[LDA] KLaO2 in R-3m, +3.6% biaxial strain in the (10-10) plane, other dimensions held: mean distance to the nearest neighbour = 2.539 Å, shortest distance from K to its first shell of neighbours = 2.875 Å, longest distance from K to its first shell of neighbours = 2.929 Å
[PBEsol] monoclinic ZrMo5N6 in C2/m: theoretical band gap = 0.00 eV
[AM05] 2H-CuInO2 in P63/mmc, uniaxial strain ε = +1% along [0001]: mean electron effective mass = 0.48 electron masses
[PET-OMat-S (machine-learned potential)] orthorhombic HfVMn in Imma, uniaxial strain ε = -1% along [001]: energy relative to the unstrained cell = 0.573 meV/atom, uniaxial stress, positive in tension = -1.177 GPa
[PBE+rVV10L] antifluorite Mg2Sn in Fm-3m (remark: without LO-TO splitting): highest zone-center phonon frequency = 211 cm⁻¹ [observed: highest zone-centre phonon 221 cm⁻¹ (antifluorite, ceramic, 300 K, Raman spectroscopy)]
[LDA] zinc-blende AlP (remark: doubtful: it includes the strain energy of another functional's geometry): energy relative to the wurtzite structure = -3.67 meV/atom
[PBE+D3(BJ)] SnSi3C4 in P3m1, +3% biaxial strain in the (0001) plane: theoretical band gap = 1.45 eV
[MACE-MPA-0+D3(BJ) (machine-learned potential)] marcasite-type RuAs2 in Pnnm: bulk modulus = 185 GPa
[MACE-MPA-0 (machine-learned potential)] SnSi7Ge8 in Cm: bulk modulus = 71 GPa
[r²SCAN] TiW6 in Fmmm: density of states within about 0.2 eV of the Fermi level = 0.573 states/eV per atom
[PBEsol] tetragonal perovskite BaTiO3, -1% isotropic strain within the (001) plane: volume = 12.7 Å³ per atom [observed: unstrained BaTiO3 (P4mm): volume 12.86 Å³/atom (diffraction)]
[PET-OMat-S+D3(BJ) (machine-learned potential)] monoclinic InGaAlSb3 in Cm: shear modulus (Hill average) = 23.64 GPa, Young's modulus (Hill average) = 60.76 GPa